{"compound": "La₂NiCu", "space_group": "Amm2", "method": "MACE-MPA-0 (machine-learned potential)", "average volume per atom [Å³ per atom]": 24}
{"compound": "VSb₂", "space_group": "I4/mcm", "system": "ε_biax = -2% in the (110) plane", "method": "LDA", "average volume per atom [Å³ per atom]": 19, "experiment": "unstrained VSb2 (I4/mcm): volume 20.18 Å³/atom (293 K, diffraction)"}
{"compound": "Nb₃Ni₂", "space_group": "I4/mmm", "method": "PBEsol", "average volume per atom [Å³ per atom]": 15}
{"compound": "ZnPb3S2Se2", "space_group": "Pmm2", "method": "PBEsol", "average volume per atom [Å³ per atom]": 25}
{"compound": "In5P3As2", "space_group": "I-4m2", "method": "PET-OMAD-S (machine-learned potential)", "average volume per atom [Å³ per atom]": 27}
{"compound": "Ti6InGaN2", "space_group": "Fm-3m", "method": "r2SCAN", "average volume per atom [Å³ per atom]": 14}
{"compound": "MgTe", "space_group": "F-43m", "method": "HSE06", "average volume per atom [Å³ per atom]": 34, "experiment": "MgTe (P63mc): volume 33.00 Å³/atom (diffraction)"}
{"compound": "Sc3YAl2N6", "space_group": "P-3m1", "method": "r2SCAN", "average volume per atom [Å³ per atom]": 11}
{"compound": "SrAgPO4", "space_group": "I-4", "method": "PBEsol", "average volume per atom [Å³ per atom]": 17}
{"compound": "TiRh₂Al₃", "space_group": "P4/mmm", "method": "PET-OMat-S (machine-learned potential)", "average volume per atom [Å³ per atom]": 14}
{"compound": "LaInSiSn", "space_group": "Pmmm", "method": "PBEsol", "average volume per atom [Å³ per atom]": 24}
{"compound": "MgYAu2", "space_group": "Fm-3m", "method": "PBEsol", "average volume per atom [Å³ per atom]": 20}
{"compound": "ordered In₀.₂Ga₀.₈P", "space_group": "R3m", "method": "GFN1-xTB (tight binding)", "average volume per atom [Å³ per atom]": 23}
{"compound": "Ta₂Ti₂Ir₃Rh", "space_group": "Fmmm", "method": "r2SCAN", "average volume per atom [Å³ per atom]": 15}
{"compound": "A-type Y₂O₃", "space_group": "P3̄m1", "system": "+1.5% axial strain in the [11̄00] direction", "method": "BEEF-vdW", "average volume per atom [Å³ per atom]": 14, "experiment": "unstrained Y2O3 (Ia-3): volume 14.87 Å³/atom (diffraction)"}
{"compound": "marcasite OsN₂", "method": "SCAN+rVV10", "average volume per atom [Å³ per atom]": 9}